NiBi4 [P4/nbm] was studied in r²SCAN+rVV10, where its interband imaginary permittivity ε″ at 3 eV equals 18 and its interband imaginary permittivity ε″ at 5 eV equals 5.7.
CsRb3K2I6 [C2/m] was studied in DFT-HSE06, where its computed energy band gap equals 4.92 eV.
Within DFT-r2SCAN, the lanthanum rhodium germanide La<sub>3</sub>Rh<sub>4</sub>Ge<sub>4</sub> [No. 71] is found to have an average volume of lanthanum atoms by Bader partitioning of 21.4 Å^3, an average volume of rhodium atoms by Bader partitioning of 21.3 Å^3 and an average volume of germanium atoms by Bader partitioning of 19.0 Å^3.
Within DFT-r2SCAN, the 99Ru Mössbauer effect in intermetallic Nb<sub>6</sub>CrRu<sub>5</sub> [No. 65] is found to have a ⟨δ⟩ relative to Ru metal of 0.04 mm/s.
intermetallic Au<sub>7</sub>Ga<sub>2</sub> [No. 189] was studied in DFT-r2SCAN, where its density of states at the Fermi energy equals 0.23 per eV per atom.
LaHP2O7·3H2O [Aea2] was studied in r²SCAN with spin–orbit coupling, where its spin-orbit-induced spin splitting in the valence band equals 0.00 meV and its spin splitting of the conduction band equals 1 meV.
Within DFT-r2SCAN, intermetallic Hf<sub>2</sub>ZrCo [No. 62] is found to have an E<sub>form</sub> of -0.14 eV/atom.
Ca<sub>12</sub>Al<sub>14</sub>O<sub>33</sub> (dodecacalcium hepta-aluminate) [No. 82] was studied in DFT-r2SCAN, where its average Bader charge of Ca equals 1.61 e, its average Bader charge of Al equals 2.56 e and its average Bader charge of O equals -1.67 e.
Within r²SCAN+rVV10, Ag<sub>2</sub>AlGeTe<sub>4</sub> [No. 31] is found to have an average Bader charge of Ag of 0.14 e, an average Bader charge of Al of 1.97 e, an average Bader charge of Ge of 0.46 e and an average Bader charge of Te of -0.68 e.
Within DFT-r2SCAN, L21 Mn<sub>2</sub>VSi is found to have a C11 of 408 GPa, a C12 of 179 GPa and a C44 of 167 GPa.
taaffeite (Mg<sub>3</sub>BeAl<sub>8</sub>O<sub>16</sub>) was studied in DFT-r2SCAN, where its volume per atom equals 9.1 Å3/atom. When it is measured, the volume is 9.17 Å³/atom (diffraction).
Within DFT-r2SCAN, Y3RuIn [Fmmm] is found to have an E<sub>form</sub> of -0.45 eV/atom.
the neodymium rhenium carbide Nd<sub>2</sub>ReC<sub>2</sub> [No. 62] was studied in DFT-r2SCAN, where its orbital-resolved DOS at E<sub>F</sub> for Nd 5d (eV⁻¹ per Nd atom) equals 0.47, its orbital-resolved DOS at E<sub>F</sub> for Re 5d (eV⁻¹ per Re atom) equals 0.48 and its orbital-resolved DOS at E<sub>F</sub> for C 2p (eV⁻¹ per C atom) equals 0.13.
the potassium lithium indium oxide KLiIn<sub>2</sub>O<sub>4</sub> [No. 63] was studied in DFT-r2SCAN, where its volume per atom equals 12.6 Å3/atom.
Within r²SCAN+rVV10, Y<sub>6</sub>Sb<sub>2</sub>Te<sub>3</sub>S [No. 12] is found to have a resistivity–mean free path product along the worst axis of 65.6 ×10⁻¹⁶ Ω m².
Within DFT-r2SCAN, Ba3PtAu [C2/m] is found to have a λ<sub>dip</sub> (reflectance) of 500 nm and a reflectance R(λ<sub>dip</sub>) of 19 %.